{"compound": "strontium hexaferrite (Fe12O19Sr)", "method": "B3LYP", "average volume per atom [Å³/atom]": 11, "measured": "volume 10.81 Å³/atom (293 K, diffraction)"}
{"compound": "Mn3O4", "space_group": "I41/amd", "method": "revPBE", "average volume per atom [Å³/atom]": 12, "measured": "volume 11.21 Å³/atom (diffraction)"}
{"compound": "Heusler AlNi2Zr", "method": "DFT-LDA", "average volume per atom [Å³/atom]": 13}
{"compound": "Zn2PN3", "space_group": "Cmc21", "method": "B3LYP", "average volume per atom [Å³/atom]": 11}
{"compound": "tetragonal PdS", "method": "revTPSS", "average volume per atom [Å³/atom]": 17, "measured": "volume 17.07 Å³/atom (diffraction)"}
{"compound": "orthorhombic I", "method": "r2SCAN meta-GGA", "average volume per atom [Å³/atom]": 44, "measured": "volume 41.15 Å³/atom (100 K, diffraction)"}
{"compound": "Re2P", "space_group": "Pnma", "method": "HSE06 hybrid DFT", "average volume per atom [Å³/atom]": 13, "measured": "volume 13.62 Å³/atom (diffraction)"}
{"compound": "chalcopyrite As2GeMn", "method": "vdW-DF3-opt2", "average volume per atom [Å³/atom]": 23}
{"compound": "hexagonal FeGe", "space_group": "P6/mmm", "method": "r²SCAN+rVV10", "average volume per atom [Å³/atom]": 14, "measured": "FeGe (P213): volume 12.89 Å³/atom (diffraction)"}
{"compound": "orthorhombic CMo2", "method": "RPBE", "average volume per atom [Å³/atom]": 13}
{"compound": "CsCl-type ClTl", "method": "RPBE", "average volume per atom [Å³/atom]": 33, "measured": "volume 29.68 Å³/atom (diffraction)"}
{"compound": "CuAl2-type NiZr2", "method": "vdW-DF3-opt2", "average volume per atom [Å³/atom]": 18, "measured": "volume 18.47 Å³/atom (diffraction)"}
{"compound": "layered perovskite La2O7Ti2", "space_group": "P21", "method": "HSEsol", "average volume per atom [Å³/atom]": 12, "measured": "volume 12.65 Å³/atom (diffraction)"}
{"compound": "zinc-blende GaN", "method": "vdW-DF-cx", "average volume per atom [Å³/atom]": 11, "measured": "GaN (P63mc): volume 11.52 Å³/atom (diffraction)"}
{"compound": "KAsSe2", "space_group": "Cc", "method": "r2SCAN meta-GGA", "average volume per atom [Å³/atom]": 32, "measured": "KAsSe2 (P1): volume 30.79 Å³/atom (diffraction)"}
{"compound": "GeTe4Zr", "space_group": "Cmc21", "method": "DFT (PBE)", "average volume per atom [Å³/atom]": 32, "measured": "volume 29.04 Å³/atom (150 K, diffraction)"}
{"compound": "I3PbTl", "space_group": "Cmcm", "method": "r²SCAN+D4", "average volume per atom [Å³/atom]": 42, "measured": "volume 40.81 Å³/atom (diffraction)"}
{"compound": "tetragonal Fe2B", "space_group": "I4/mcm", "method": "AM05", "average volume per atom [Å³/atom]": 9, "measured": "volume 9.24 Å³/atom (diffraction)"}
{"compound": "IrO2", "space_group": "P42/mnm", "method": "HSE06+D3", "average volume per atom [Å³/atom]": 10, "measured": "volume 10.68 Å³/atom (diffraction)"}
{"compound": "NaP2S6Yb", "space_group": "P-1", "method": "vdW-DF3-opt2", "average volume per atom [Å³/atom]": 22}
{"compound": "hcp Tl", "method": "PBE+D3", "average volume per atom [Å³/atom]": 30, "measured": "volume 28.04 Å³/atom (5 K, diffraction)"}
{"compound": "FeAl", "space_group": "Pm-3m", "method": "r2SCAN meta-GGA", "average volume per atom [Å³/atom]": 13, "measured": "volume 12.32 Å³/atom (diffraction)"}
{"compound": "Cr5Si3", "space_group": "I4/mcm", "method": "HSE06+D3", "average volume per atom [Å³/atom]": 13, "measured": "volume 12.18 Å³/atom (diffraction)"}
{"compound": "YTe3", "space_group": "Cmcm", "method": "HSEsol", "average volume per atom [Å³/atom]": 29}